Calculated properties

crystal, space group, case, experiment, method, remark, result
AgKSe, "P6_3/mmc, no. 194", -, -, DFT-PBEsol, -, wavenumber of the lowest-lying optical phonon at the Brillouin zone centre (negative if imaginary) 42.21 cm^-1
Ag3KSe2, "P-3m1, no. 164", -, -, PET-MAD-S 1.6 (machine-learned potential), -, K_0 16 GPa
Ca2H2O2ClBr, "P3m1, no. 156", -, -, PET-MAD-S 1.6 (machine-learned potential), -, volume per atom 17 Å3/atom
ZnAu7, "Fm-3m, no. 225", -, -, MS0, -, E_f -0.1 eV per atom
MoZr2, "C2/m, no. 12", -, -, vdW-DF-cx, -, density of states within about 0.2 eV of the Fermi energy 1.321 states/eV per atom; Fermi velocity averaged over the Fermi surface 3.430 10⁵ m/s
rutile WO2, "P4_2/mnm, no. 136", "biaxial ε_∥ = +1%, (100) plane", unstrained WO2 (P21/c): volume 11.09 Å³/atom (diffraction), WC, -, volume per atom 11 Å3/atom
NiAs-type BaO, -, -, "BaO (rocksalt, Fm-3m): band gap 4.0 eV", evGW0@PBEsol, -, calculated bandgap 3.8 eV
KBa2BiO5, Immm, -, -, DFT-HSE06, -, calculated minimum vertical band gap 2.975 eV
SnPb2CaTe4, "P4/mmm, no. 123", "biaxial ε_∥ = +2.4%, (001) plane", -, LDA+SOC, doubtful: the gap is so narrow that the bands may be crossed or inverted, calculated bandgap 0.1 eV
Nb2MoN3, "Cm, no. 8", -, -, DFT-PBEsol, -, density of states within about 0.2 eV of the Fermi energy 0.343 states/eV per atom; VRH shear modulus G 218.6 GPa; E_VRH 543.2 GPa; direction-averaged Drude plasma frequency 4.003 eV; ρ × λ (directional average) 13.87 10⁻¹⁶ Ω m²; ν_VRH 0.242
Ta2HfC2Si, I4mm, -, -, vdW-DF3-opt2, -, E_f -0.4 eV per atom
ZnHf2N, "P6_3/mmc, no. 194", at 3 GPa, -, DFT (LDA), -, density of states within about 0.2 eV of the Fermi energy 0.414 states/eV per atom
Ga6ScY2, "P6/mmm, no. 191", -, -, DFT-HSE06, -, E_f -0.7 eV per atom
CoZrGe, "P4/nmm, no. 129", -, -, DFT-HSE06, -, K_0 168 GPa
Sc2Si3Ge, "R-3m, no. 166", -, -, OFR2, -, density of states within about 0.2 eV of the Fermi energy 0.776 states/eV per atom
TlMgRbF4, "I4mm, no. 107", "biaxial ε_∥ = +2.4%, (001) plane", -, DFT (LDA), -, strain energy per atom 5.361 meV/atom; average in-plane stress (σ_xx + σ_yy)/2 (tensile > 0) 2.581 GPa
W2ZrN3, "R32, no. 155", -, -, optB88-vdW, -, density of states within about 0.4 eV of the Fermi energy 0.365 states/eV per atom
ScAuTe2, R-3m, -, -, DFT-PBEsol, -, elastic stiffness coefficient c44 3.05 GPa; ν_VRH 0.396
YSm2Mg, "P4mm, no. 99", -, -, DFT-PBEsol, without LO-TO splitting, top zone-centre optical mode 206 cm^-1
AlIn7Sb8, "F-43m, no. 216", -, -, DFT-r2SCAN, -, E_f -0.2 eV per atom
Al4ZnP4S, "R3m, no. 160", keeping the ZnGa4P4S lattice, -, MACE-MPA-0 (machine-learned potential), without LO-TO splitting, top zone-centre optical mode 433 cm^-1
InScGd2O, "P4/mmm, no. 123", -, -, BEEF-vdW, not the ground state, density of states within about 0.2 eV of the Fermi energy 1.087 states/eV per atom; spin polarisation near the Fermi level -33.72 %; maximum local spin moment 6.785 μB
Zn4PbS2Se3, "R3m, no. 160", -, -, DFT-r2SCAN, -, m_h* (harmonic average over directions) 0.424 m0
SnSi3, "P-3m1, no. 164", "+4.5% [0001] uniaxial strain, lateral dimensions fixed", -, MS0, -, strain energy per atom 24.68 meV/atom; σ_uniaxial (tensile > 0) 7.604 GPa